CsHgCoH6 (space group P312), at 3 GPa; MACE-MPA-0 (machine-learned potential); cell volume per atom: 13 A^3/atom
AlInTe2 (space group I4/mcm), I4/mcm symmetry prior to optimization; r2SCAN; cell volume per atom: 31 A^3/atom
Ag8Fe (space group I4/mmm); BEEF-vdW; cell volume per atom: 18 A^3/atom
CoNiAgCu (space group Pmm2); r2SCAN+rVV10; cell volume per atom: 13 A^3/atom
Mg2SnHg2Te5 (space group R3m); PBEsol; cell volume per atom: 27 A^3/atom
Ag2VPO6 (space group C2/m); PET-MAD-S 1.6 (machine-learned potential); cell volume per atom: 12 A^3/atom [lab value: volume 12.33 Å³/atom (diffraction)]
GeS10Sb6 (space group R-3m); r2SCAN+rVV10; cell volume per atom: 24 A^3/atom
Ti3Pt3Si2Ge (space group P-6); PBEsol; cell volume per atom: 15 A^3/atom
AsCa2O6Ru (space group C2/m); MACE-MPA-0 (machine-learned potential); cell volume per atom: 12 A^3/atom
Au4CoCuNi2 (space group P4mm); EAM (force field); cell volume per atom: 14 A^3/atom
Cu12NbTi2 (space group I4/m), pressure: 10 GPa; r2SCAN; cell volume per atom: 12 A^3/atom
strontium tungstate (space group I4_1/amd); HSE06; cell volume per atom: 17 A^3/atom
NbO6Sr2Zr (space group Fm-3m); vdW-DF3-opt2; cell volume per atom: 14 A^3/atom
Ca2I6Mn (space group P-31m); LDA; cell volume per atom: 35 A^3/atom
Pb12SiSn (space group R3m); PET-OMat-S (machine-learned potential); cell volume per atom: 41 A^3/atom
CoFe3Mn2Pt2 (space group Pmm2); HSE06; cell volume per atom: 14 A^3/atom